DFT results

Q: What does optPBE-vdW give for intermetallic Zr2NbNi2 in Immm?
A: The V/N is 18 Å³/atom.

Q: What does rVV10 give for LuAlBr5Cl in P1?
A: The enthalpy of formation is -1.8 eV/atom.

Task: estimate the r2SCAN+D3(BJ) result for Cu3Au-type Pt3In (under biaxial strain of -0.8% in the (111) plane).
Answer: density of states within about 0.2 eV of the Fermi energy 0.692 states/eV per atom, Fermi velocity averaged over the Fermi surface 4.306 10⁵ m/s, E_strained − E_unstrained 2.342 meV/atom and mean in-plane stress (negative in compression) -3.100 GPa

Q: What does SG4 give for Rb3SeO4H in P-43m (remark: without LO-TO splitting)?
A: The highest phonon wavenumber at q = 0 (without LO–TO splitting) is 818 cm⁻¹.

Q: What does rigid-ion Morse (force field) give for ZrSi2O6 in P-31m?
A: The G_VRH is 144.9 GPa, the polycrystalline Young's modulus (Hill) is 371.4 GPa, the elastic stiffness constant C11 is 509.8 GPa, the elastic stiffness constant C12 is 198.8 GPa, the elastic stiffness constant C13 is 174.8 GPa and the elastic stiffness constant C33 is 439.5 GPa.

Q: What does r²SCAN give for SrAl2B2O7 in R32?
A: The enthalpy of formation is -3.1 eV/atom.

Task: estimate the vdW-DF result for tantalum selenide (Ta2Se) in P4/nmm (under biaxial strain of +1% in the (001) plane).
Answer: V/N 21 Å³/atom
Experiment gives unstrained Ta2Se (P4/nmm) a volume of 18.67 Å³/atom (diffraction).

Q: What does r2SCAN+SOC give for intermetallic ZrPt2Ag in P4/mmm?
A: The V/N is 17 Å³/atom.

Task: estimate the r²SCAN result for HfRhSi2 in Pmn21.
Answer: density 9.383 g/cm3, average nearest-neighbor distance 2.524 Å, cell parameter a 3.915 Å, unit cell dimension b 5.916 Å, lattice parameter c 5.158 Å and average nearest-neighbor distance at the 7-coordinate Rh site 2.510 Å

Q: What does PET-OMat-S (machine-learned potential) give for Ga2Al2BAs5 in R3m?
A: The G_VRH is 42.34 GPa, the polycrystalline Young's modulus (Hill) is 105.7 GPa, the elastic stiffness constant C11 is 127.5 GPa, the elastic stiffness constant C12 is 42.65 GPa, the elastic stiffness constant C13 is 34.04 GPa and the elastic stiffness constant C33 is 153.3 GPa.

Q: What does HSE give for intermetallic RuPt in R-3m?
A: The density of states within about 0.2 eV of the Fermi energy is 0.705 states/eV per atom and the Fermi velocity averaged over the Fermi surface is 7.244 10⁵ m/s.

Q: What does r²SCAN give for intermetallic LiNi2Au9 in P-3m1 (keeping the LiPd2Au9 lattice)?
A: The average nearest-neighbor distance is 2.816 Å and the average nearest-neighbor distance at the 12-coordinate Ni site is 2.866 Å.

Q: What does r²SCAN give for intermetallic ScNi5 in F-43m (under biaxial strain of -0.8% in the (111) plane)?
A: The cell parameter a is 6.590 Å, the density is 7.857 g/cm3, the average nearest-neighbor distance is 2.444 Å, the shortest Sc–X distance (X in the first shell) is 2.721 Å, the longest Sc–X distance (X = first-shell neighbor) is 2.877 Å and the strain along the (111) plane normal is 0.626 %.

Task: estimate the MACE-MPA-0 (machine-learned potential) result for intermetallic Ru2Ni in P-62m (remark: without LO-TO splitting).
Answer: highest phonon wavenumber at q = 0 (without LO–TO splitting) 204 cm⁻¹

Q: What does PET-OMAD-S (machine-learned potential) give for gallium telluride (Ga2Te3) in Imm2?
A: The B0 is 27 GPa.

Task: estimate the revTPSS result for hafnium oxide (HfO2) in P42/nmc.
Answer: V/N 11 Å³/atom
As measured, HfO2 (P21/c) has a volume of 11.53 Å³/atom (diffraction).

Q: What does HSE give for La4PAsSb2 in P2/m?
A: The θD from elastic constants is 268.6 K.

Q: What does GGA-PBEsol give for CsCl-type CoFe (under biaxial strain of +2.4% in the (110) plane)?
A: The net spin moment is 2.3 μ_B/atom.
In the lab, unstrained Fe0.5Co0.5 (Pm-3m) shows a saturation moment per atom of 2.42 μB (magnetization).

Q: What does MACE-MPA-0 (machine-learned potential) give for HgZn3STe3 in P3m1 (under biaxial strain of +1.6% in the (10-10) plane)?
A: The softest optical mode frequency at q = 0 (negative if unstable) is 25.52 cm⁻¹.

Q: What does PBEsol+SOC give for intermetallic Mg2IrAl3 in R-3m?
A: The density of states within about 0.2 eV of the Fermi energy is 0.348 states/eV per atom.

Q: What does GGA-PBEsol give for ZnLi2SiS4 in Pmn21?
A: The V/N is 19 Å³/atom.

Task: estimate the r²SCAN result for fluorite CaF2 ([001]–[110] shear strain: +2.25%).
Answer: softest optical mode frequency at q = 0 (negative if unstable) 251.4 cm⁻¹, isotropic average of the lattice thermal conductivity tensor at 300 K 10.51 W/m·K and average κL at 300 K (isotopically pure) 10.57 W/m·K
Experimentally, unstrained CaF2 (Fm-3m) has a thermal conductivity of 10 W/(m K) (295 K).

Task: estimate the AM05 result for lanthanum silver silicide (La2Ag3Si) in Pmm2.
Answer: enthalpy of formation -0.4 eV/atom

Task: estimate the PET-OMat-S+D3(BJ) (machine-learned potential) result for aluminum selenide (AlSe2) in P-1.
Answer: highest phonon frequency at q = 0 for the cell used in the calculation 446.2 cm⁻¹

Q: What does HSE give for BeMgGe2As4 in I-42m?
A: The calculated Eg^dir is 0.598 eV.

Q: What does GGA-PBEsol give for Ga5Al3Sb4As4 in Amm2 (-3% uniaxial strain along [100])?
A: The V/N is 25 Å³/atom.

Q: What does GGA-PBEsol give for potassium cadmium tin sulfide (K2CdSnS4) in I-42m?
A: The V/N is 25 Å³/atom.

Q: What does vdW-DF3-opt2 give for lead cadmium tin telluride (Pb2CdSnTe4) in P4mm?
A: The enthalpy of formation is -0.3 eV/atom.

Q: What does SCAN+rVV10 give for calcium cadmium oxide (Ca2CdO3) in Immm?
A: The electron band mass is 0.35 m0.

Task: estimate the rVV10 result for 1T-PdSe2 in P-3m1 (2 GPa).
Answer: V/N 21 Å³/atom
Experiment gives PdSe2 (Pbca) at ambient pressure a volume of 21.20 Å³/atom (diffraction).

Task: estimate the r²SCAN result for Mg5S3SeTe in Imm2.
Answer: enthalpy of formation -1.5 eV/atom

Task: estimate the r2SCAN+D3(BJ) result for vanadium sulfide (V2S5) in P21/m.
Answer: V/N 20 Å³/atom